Task: estimate the DFT-HSE06 result for orthorhombic ZnSiN2 (space group Pna2_1).
Answer: smallest HSE06 direct gap between the first and second conduction bands near the band edge (up to 5 eV) 1.90 eV

Q: What does r2SCAN+rVV10 give for a (0001) slab of Ge3Te4 (space group R-3m)?
A: The work function φ is 4.92 eV.

Task: estimate the DFT-HSE06 result for scheelite-type BaWO4.
Answer: phonon thermal conductivity along a at 300 K from the BTE with HSE06 force constants 2.21 W/mK, lattice thermal conductivity along the b axis at 300 K from the Boltzmann transport equation with HSE06 2.21 W/mK, HSE06 κ_ph(300 K) along the crystallographic c axis from the Peierls–Boltzmann equation 1.94 W/mK, phonon mean-free-path at a normalised accumulated thermal conductivity of 0.5 at 300 K (Peierls–Boltzmann equation, HSE06) 14.8 nm, mean lattice contribution to the thermal conductivity at 300 K with all elements monoisotopic (Boltzmann equation, HSE06) 2.13 W/mK and 4ph share of the total scattering rate of heat-carrying phonons at 300 K (HSE06 phonon BTE) 9.7 %
In the lab, it shows a thermal conductivity of 2.324 W/(m K) (single crystal, in the basal plane, 323.15 K, laser flash diffusivity with measured specific heat and density) and a thermal conductivity of 2.26 W/(m K) (along c, at 323 K, by the laser flash method, on a single crystal).

Task: estimate the DFT-r2SCAN result for ordered CdSn0.5Ge0.5P2 (space group I-4) (remark: without LO-TO splitting).
Answer: highest optical phonon frequency at Γ 365 cm^-1

Task: estimate the DFT-HSE06 result for hexagonal Ge2Sb2Te5 (space group P-3m1) (remark: without spin-orbit coupling).
Answer: calculated electronic band gap 0.00 eV
Experimentally, it has an optical gap of 0.5 eV (hexagonal).

Task: estimate the DFT-PBEsol result for VN (space group Fm-3m).
Answer: calculated electronic band gap 0.00 eV
In experiments on it, the band gap is 0 eV (NaCl type, a metal, no gap).

Q: What does r2SCAN+rVV10 give for CaCd7Te8 (space group F-43m)?
A: The ρ is 5.37 g/cm³, the energy relative to the most stable decomposition products is 61 meV atom⁻¹ and the atomization energy per atom is 2.60 eV/atom.

Task: estimate the r2SCAN+rVV10 result for Li2BaTe2 (space group I4/mmm).
Answer: total magnetic moment per atom 0.00 μB/atom

Q: What does r2SCAN, for the best-conducting or the mean polarisation give for Ta5GeB2 (space group I4/mcm) (wavelength: 633, thickness: 10) (remark: above a zero of ε1 at 0.64 eV that is too damped to count)?
A: The lowest plasmon energy ħω_p (highest-conductivity or averaged polarization) is 22.44 eV.

Task: estimate the Boltzmann equation in the hybrid HSE06, with Pb's mass set to 87.6 result for PbHf(BO3)2 (space group R-3) (temperature: 300, mass of: Pb, mass: 87.6).
Answer: relative coherence contribution to the lattice thermal conductivity at 300 K (BTE, HSE06, mass of one element modified) 13.86 %, Γ_4ph/Γ_total of heat-carrying modes (300 K, BTE, HSE06, modified mass for one element) 18.3 %, 50% heat accumulation mean free path Λ_50 at 300 K from the Boltzmann transport equation (HSE06, mass substitution on one element) 6.9 nm, lattice thermal conductivity along the a axis at 300 K from the Boltzmann transport equation using HSE06, with the mass of one element altered 2.80 W/mK, lattice thermal conductivity along the b axis at 300 K from the Boltzmann transport equation in HSE06 with the atomic mass of one element changed 2.80 W/mK and κ_ph parallel to c at 300 K from the Peierls–Boltzmann equation at the HSE06 level, with one element assigned a different mass 1.73 W/mK

Q: What does DFT-r2SCAN give for AuZnGa (space group F-43m)?
A: The ρ is 10.02 g/cm³, the energy relative to the most stable decomposition products is -1 meV atom⁻¹, the atomization energy per atom is 2.79 eV/atom and the electronic density of states at the Fermi level N(E_F) is 0.32 per eV per atom.

Task: estimate the r2SCAN with independent particles and HSE06's gap, where absorption reaches 1 per μm result for melilite-type Ba2MgGe2O7 (gap: HSE06, wavelength: 589, thickness: 500) (remark: by direct transitions alone, 0.19 eV above the indirect gap).
Answer: threshold energy hν for an absorption coefficient of 1 per micron 5.72 eV

Q: What does DFT-r2SCAN give for SrLa2WO7 (space group P2_1/c)?
A: The formation energy from the elements is -3.28 eV/atom.

Q: What does DFT-r2SCAN give for a (012) slab of La3Mg7Tl4 (space group Immm)?
A: The surface formation energy is 0.78 J/m².

Task: estimate the r2SCAN's bands fitted to HSE06's (with spin-orbit coupling) result for ordered AlAs0.5P0.5 (space group R3m).
Answer: SOC-included HSE06 gap of the input bands 1.96 eV

Q: What does r2SCAN+rVV10 give for Ca3Al2P4 (space group C2/c)?
A: The ρ is 2.49 g/cm³, the energy relative to the most stable decomposition products is -35 meV atom⁻¹ and the atomization energy per atom is 4.34 eV/atom.
Experimentally, it has a density of 2.474 g/cm³ (monoclinic, 200 K, calculated from X-ray cell).

Task: estimate the DFT-r2SCAN result for Tm3Ir (space group Pnma).
Answer: ρ 11.53 g/cm³ and electronic density of states at the Fermi level N(E_F) 0.73 per eV per atom

Task: estimate the DFT-r2SCAN result for Ba2AmHfO6 (space group P4/mmm).
Answer: formation energy from the elements -3.33 eV/atom

Q: What does r2SCAN+rVV10 give for SnC2O4 (space group C2/c)?
A: The volume per atom is 13.3 Å³/atom.

Q: What does an optimally tuned hybrid with spin-orbit coupling give for C-type Lu2O3?
A: The calculated electronic band gap is 6.26 eV.
Experiment gives Lu2O3 (Ia-3) a band gap of 5.8 eV (cubic).

Task: estimate the r2SCAN+U result for åkermanite-type Sr2CoSi2O7.
Answer: lowest optical phonon frequency at Γ 72 cm^-1

Task: estimate the Eliashberg theory (on r2SCAN's linear response, with PBEsol's spin-orbit correction) result for fluorite-type PtAl2 (space group Fm-3m).
Answer: r2SCAN electronic specific heat coefficient γ, including any spin-orbit correction 3.85 mJ/(mol K²), anisotropic Migdal–Eliashberg critical temperature T_c (r²SCAN, SOC-corrected where applicable) 0.5 K, λ_e-ph 0.43, isotropic Eliashberg T_c (r2SCAN, SOC-corrected where applicable) 0.5 K, London magnetic penetration depth of the defect-free crystal (r2SCAN plus any SOC correction) 31 nm and ξ_0 (clean limit, r2SCAN + any SOC correction) 2113 nm

Q: What does DFT-r2SCAN give for a (110) slab of Ba4P2O (space group Cmce)?
A: The surface formation energy is 0.55 J/m².

Q: What does DFT-r2SCAN give for a (11-1) slab of baddeleyite-type NbON (space group P2_1/c)?
A: The surface formation energy is 1.31 J/m².